First-principles data

1. SrAg2SeTe (P3m1): DFT-PBEsol E_f -0.78 eV/atom
2. Ca2Ir4InSi3 (P-4m2): SevenNet-l3i5 (machine-learned potential) E_f -0.73 eV/atom
3. CdSnTe4Zn2 (#39): DFT (r2SCAN) (remark: doubtful: it includes the strain energy of another functional's geometry) E_f -0.36 eV/atom
4. Co8NiRh2 (#12): r²SCAN+rVV10 (remark: doubtful: it includes the strain energy of another functional's geometry) E_f 0.00 eV/atom
5. ordered In0.75Al0.25Sb (#7): hybrid DFT (HSE06) E_f -0.24 eV/atom
6. AgTi (#74): DFT (r2SCAN) E_f 0.15 eV/atom; vs experiment: AgTi (P4/nmm): formation enthalpy = -3.199 kJ/mol (powder, direct synthesis calorimetry)
7. GaLiPdPt (#99): DFT (LDA) E_f -0.66 eV/atom
8. Zr3MoSe6 (R-3): TM (remark: doubtful: it includes the strain energy of another functional's geometry) E_f -1.17 eV/atom
9. MnAg3Zn4 (P4/mmm): MACE-MPA-0 (machine-learned potential) E_f -0.03 eV/atom
10. Al2B6Mg (#191): PET-OMAD-S (machine-learned potential) E_f -0.10 eV/atom
11. CoPd4Zn (#123): hybrid DFT (HSE06) (remark: doubtful: it includes the strain energy of another functional's geometry) E_f -0.44 eV/atom
12. Li2HgSnS2Te2 (Ama2): PET-OMAD-S+D3(BJ) (machine-learned potential) E_f -0.53 eV/atom
13. Pb3Se4Sn3Te2 (#12): DFT-PBEsol E_f -0.42 eV/atom
14. Mg6SeTe5 (#12): DFT (r2SCAN) E_f -1.05 eV/atom
15. TiZrNbN2 (R3m): DFT-PBEsol E_f -1.49 eV/atom
16. ordered PbHf0.5Ti0.5O3 (#123): hybrid DFT (HSE06) (remark: doubtful: it includes the strain energy of another functional's geometry) E_f -2.50 eV/atom